Simulation summary

formula & symmetry & functional & result & lab value \\
\hline
AlWO4 & Cmmm & PBEsol & density of states N(E) averaged over approximately EF ± 0.2 eV 0.218 states/eV per atom; Hill-averaged shear modulus GH 143.3 GPa; VRH Young's modulus 361.9 GPa; total-energy difference E − E_C2/m 40.02 meV per atom; Poisson's ratio (Hill) 0.262; polycrystalline longitudinal elastic wave velocity vl 7.626 km/s & - \\
Ga2Al3P3As2 & R3m & PBEsol & cell volume per atom 21.3 Å3/atom & - \\
chalcopyrite InCuS2 & I-42d & PET-OMat-S+D3(BJ) (machine-learned potential) & heat of formation -0.55 eV atom⁻¹ & formation enthalpy = -221.7 kJ/mol \\
NaC2Se2 & C2/m & GW (G0W0 from PBEsol) & calculated electronic band gap 1.74 eV & - \\
Al2CdZnCl8 & P1 & rVV10 & Hill-averaged shear modulus GH 6.95 GPa; VRH Young's modulus 17.44 GPa; frequency of the highest optical mode at Γ in the computed cell 514.4 cm⁻¹; energy of mixing ΔE_mix (reference states: CdAlCl4 and ZnAlCl4, both in space group P-1) -1.546 meV per atom; Poisson's ratio (Hill) 0.255 & - \\
ZnPdHf4 & Cmmm & PBEsol & density of states N(E) averaged over approximately EF ± 0.2 eV 0.468 states/eV per atom; Hill-averaged shear modulus GH 56.03 GPa; VRH Young's modulus 147.4 GPa; Poisson's ratio (Hill) 0.316; polycrystalline longitudinal elastic wave velocity vl 4.013 km/s; vt (polycrystal) 2.082 km/s & - \\
IrTi2 & I4/mmm & HSE06 & lowest ω_opt(Γ) (< 0 if imaginary) 179.3 cm⁻¹ & - \\
BaNiIn & P63/mmc & PBEsol & lowest ω_opt(Γ) (< 0 if imaginary) 55.15 cm⁻¹ & - \\